crystal & space group & system & observed & theory & remark & result \\
\hline
As2O3 & R3m & -2% uniaxial strain along [1-100] & unstrained As2O3 (P21/c): volume = 15.74 Å³/atom (diffraction) & LDA & doubtful: it relaxed to a cell whose proportions differ from the given one's by over 8% & average volume per atom 16.2 Å3/atom \\
stannous telluride & Pnma & - & SnTe (Fm-3m): band gap = 0.18 eV & HSE06 & - & calculated Eg 0.52 eV \\
ScHfAu4Si2 & Amm2 & (001) in-plane biaxial strain of -0.8% & - & SevenNet-l3i5 (machine-learned potential) & - & total energy per atom referenced to zero strain 1.049 meV atom⁻¹; avg. in-plane stress (+ = tension) -1.181 GPa \\
HfMnCoPt & Pmmm & - & - & PET-OMat-S (machine-learned potential) & - & lowest zone-centre optic mode frequency (negative when imaginary) 104.4 cm-1 \\